crystal	symmetry	system	functional	remark	result	measured
GeSi3C3Sn	P3m1	(0001) in-plane biaxial strain of +1%	rev-vdW-DF2	-	density of states within about 0.4 eV of the Fermi energy 0.137 states/eV per atom; energy relative to the unstrained structure 2.767 meV/atom; average in-plane stress (tensile positive) 3.236 GPa	-
tetragonal barium titanium oxide	-	+1% strain along [100], no Poisson relaxation	DFT-r2SCAN	doubtful	hole effective mass mh* harmonically averaged over directions 1.235 mₑ	-
h-BN	P63/mmc	-2% biaxial strain in the (0001) plane	GW (G0W0 from PBE)	-	calculated minimum direct band gap 5.323 eV	BN (hexagonal (layered), P63/mmc): smallest direct gap 6.42 eV (film, 300 K, photocurrent excitation spectroscopy)
TaGe	F-43m	-	DFT (LDA)	-	density of states within about 0.2 eV of the Fermi energy 0.845 states/eV per atom; mean magnitude of the group velocity on the Fermi surface 3.774 10⁵ m/s; stiffness matrix element C11 116.7 GPa; stiffness matrix element C12 106.1 GPa; stiffness matrix element C44 -17.93 GPa	-
Lu2CoGa8	P4/mmm	-	BLYP	-	volume per atom 18.9 Å^3/atom	-
rock-salt hafnium(III) nitride	Fm-3m	-	DFT-PBEsol	-	density of states within about 0.2 eV of the Fermi energy 0.311 states/eV per atom	-
ordered In0.75Ga0.25Se	P3m1	uniaxial strain ε = +0.75% along [1-100]	PET-MAD-S 1.6+D3(BJ) (machine-learned potential)	-	volume per atom 28.3 Å^3/atom	-
NbZr3Si4	Pmmm	-	PET-OMat-S (machine-learned potential)	without LO-TO splitting	highest optical phonon frequency at Γ 365 cm⁻¹	-
CaPbPt3O8	R3m	-	TPSS	-	calculated minimum direct band gap 0.794 eV	-
ordered PbS0.5Se0.5	R-3m	-	DFT (LDA)	-	volume per atom 26.1 Å^3/atom	-
Au2BiScO4	P-3m1	-	DFT-HSE06	-	calculated E_gap 2.23 eV	-
Cs2YAgF6	Fm-3m	(110) in-plane biaxial strain of +3%	DFT-r2SCAN	without LO-TO splitting	highest optical phonon frequency at Γ 482 cm⁻¹	-
In5AlPSb5	Cm	-	MACE-MPA-0 (machine-learned potential)	-	volume per atom 33.2 Å^3/atom	-
Ta3PtSi4	Pm	(001) in-plane biaxial strain of -1%	DFT-PBEsol	-	maximum first-shell Pt–neighbour separation r_max 2.371 Å; lattice strain perpendicular to the (001) planes 1.816 %	-
Cs2CdSnBr5Cl	Amm2	-	DFT-PBEsol	-	volume per atom 34.9 Å^3/atom	-
ordered Si0.5Ge0.25Sn0.25	P3m1	at a pressure of 1 GPa	DFT-PBE	without LO-TO splitting	highest optical phonon frequency at Γ 447 cm⁻¹	-